crystal & symmetry & functional & average volume per atom [Å^3/atom] & measured \\
\hline
tetragonal Ba$_2$Au$_4$In$_3$Sn & No. 115 & DFT (r2SCAN) & 26.4 & - \\
Sc2AgGa2 & C2/m & DFT (r2SCAN) & 19.2 & - \\
monoclinic NbOBr$_2$Cl & No. 5 & r2SCAN+rVV10 & 24.9 & - \\
tetragonal ordered Hf$_{0.8}$Ti$_{0.2}$Ru & No. 123 & DFT (r2SCAN) & 16.4 & - \\
monoclinic La$_8$NiAg$_2$ & No. 12 & DFT (r2SCAN) & 30.4 & - \\
hexagonal Ti$_2$AuAl$_3$ & No. 194 & DFT (r2SCAN) & 16.0 & - \\
monoclinic BaAuSe$_3$ & No. 11 & r2SCAN+rVV10 & 30.5 & - \\
rhombohedral Ba$_2$Ag$_6$ZnSn & No. 166 & DFT (r2SCAN) & 26.0 & - \\
triclinic C$_{16}$H$_{17}$ClO$_4$ & No. 2 & r2SCAN+rVV10 & 9.5 & - \\
orthorhombic TiOF & No. 59 & r2SCAN+U+rVV10 & 11.3 & - \\
Zr3Ir2In3 & P-62m & DFT (r2SCAN) & 20.2 & - \\
tetragonal LaMnRhP$_2$ & No. 119 & DFT (r2SCAN) & 17.9 & - \\
tetragonal ZrNiAl$_5$ & No. 123 & DFT (r2SCAN) & 16.1 & - \\
NdMgCu4 & F-43m & DFT (r2SCAN) & 16.0 & - \\
triclinic C$_6$H$_{16}$Cl$_2$P$_2$Sn & No. 2 & r2SCAN+rVV10 & 10.8 & volume 11.05 Å³/atom (100 K, diffraction) \\
NaPbI3 & R3c & r2SCAN+rVV10 & 40.1 & - \\